Calculated properties

Formula & Symmetry & Theory & Result & observed \\
\hline
spinel CdCr$_{2}$S$_{4}$ & - & B3LYP & atomic volume 20.2 Å^3/atom & volume 19.05 Å³/atom (diffraction) \\
In$_{2}$BP$_{3}$O$_{12}$ & P6$_{3}$/m, no. 176 & r2SCAN & binding energy per atom relative to free atoms 5.36 eV/atom & - \\